First-principles data

Ni₃Ta (#11) by PBE0 -> total magnetic moment per atom 0.00 μB per atom
C15 Mo₂Hf by SCAN -> total magnetic moment per atom 0.00 μB per atom
Ni₂TmB₂C (#139) by r2SCAN+D3 (remark: 4f moments left out) -> total magnetic moment per atom 0.00 μB per atom
CsCl-type PdLu by rVV10 -> total magnetic moment per atom 0.00 μB per atom
C15 Fe₂Lu (#227) by BLYP -> total magnetic moment per atom 1.05 μB per atom [experimental value: saturation moment per atom 0.99 μB (4.2 K, saturation magnetization)]
MnEuO₃ (#62) by HSEsol -> total magnetic moment per atom 0.40 μB per atom
Ni by PBE0 -> total magnetic moment per atom 0.93 μB per atom [experimental value: saturation moment per atom 0.604 μB (fcc, 0 K)]
Cu₃Ba₂O₄Cl₂ (#139) by r2SCAN+D4 -> total magnetic moment per atom 0.09 μB per atom
alpha-Dy by LAK (remark: 4f moments left out) -> total magnetic moment per atom 0.68 μB per atom [experimental value: saturation moment per atom 10.4 μB (hexagonal)]
Ti4Ni2O (Fd-3m) by r2SCAN+D4 -> total magnetic moment per atom 0.40 μB per atom
GaZr₂ (#140) by rev-vdW-DF2 -> total magnetic moment per atom 0.00 μB per atom
cubic Laves phase Ru₂La by r2SCAN0 -> total magnetic moment per atom 0.73 μB per atom